Task: estimate the GGA-PBEsol result for ordered Na0.5Li0.5Br (space group P4/mmm).
Answer: static dielectric constant κ 38.0

Experimentally, GeO2 (P42/mnm) has a static permittivity of 14.5 (single crystal, in the basal plane, infrared reflectance).
Q: What does GGA-PBEsol give for rutile GeO2 (space group P42/mnm) (started as Pnnm)?
A: The static dielectric constant κ is 13.9.

Measurements on unstrained CaF2 (Fm-3m) find a static permittivity of 6.76 (at 0.1 MHz).
Task: estimate the GGA-PBEsol result for fluorite calcium fluoride (shear strain of +4.5% between the [001] and [110] directions).
Answer: static dielectric constant κ 8.1

Q: What does PBE+D3(BJ) give for ZrCl4 (zirconium tetrachloride) (space group P2/c)?
A: The static dielectric constant κ is 6.1.